1. Lu2MnCo3 intermetallic (space group R-3m): r2SCAN meta-GGA largest site-resolved magnetic moment 3.26 μ_B, μ_0M_s 0.84 T, absolute value of the spin polarization at EF 33 %, ferromagnetic stabilization energy relative to the lowest competing magnetic order 93 meV per magnetic atom
2. chromium rhenium oxide Cr2ReO6 (space group P42/mnm): r2SCAN+U largest site-resolved magnetic moment 2.43 μ_B, ferromagnetic stabilization energy relative to the lowest competing magnetic order 7 meV per magnetic atom; vs experiment: ordered moment = 1.63 μB (for Cr, 2 K, neutron powder diffraction)
3. terbium sulfide TbS2 (space group Cc): r2SCAN meta-GGA ρ 6.07 g/cm3
4. strontium calcium lanthanum iodide SrCaLaI7 (space group C2/m): HSE06 hybrid DFT computed Eg 3.38 eV
5. HfFe3B2 (space group P6/mmm): DFT (PBE) cell volume per atom 10.5 Å³/atom
6. monoclinic NaSbS2 (space group C2/c): r2SCAN+rVV10 cell volume per atom 23.6 Å³/atom; vs experiment: NaSbS2 (P-1): volume = 23.95 Å³/atom (diffraction)
7. Sm2S2IBr (space group Pc): DFT (PBE) cell volume per atom 29.1 Å³/atom
8. magnesium manganese vanadium telluride MgMnVTe3 (space group P-6c2): r2SCAN meta-GGA ρ 5.75 g/cm3, formation energy ΔEcp relative to the most competing phases 45 meV per atom, crystal binding energy relative to isolated atoms 3.45 eV atom⁻¹
9. low-temperature LaIr2Si2: r2SCAN meta-GGA cell volume per atom 17.7 Å³/atom; vs experiment: volume = 17.18 Å³/atom (diffraction)
10. sodium calcium rhodium arsenide NaCaRh4As4 (space group P4/mmm): r2SCAN meta-GGA cell volume per atom 18.8 Å³/atom
11. CdP8Te (space group Pc): r2SCAN+rVV10 ΔHf -0.07 eV atom⁻¹
12. barium scandium oxide Ba3Sc4O9 (space group R-3m): r2SCAN meta-GGA cell volume per atom 14.4 Å³/atom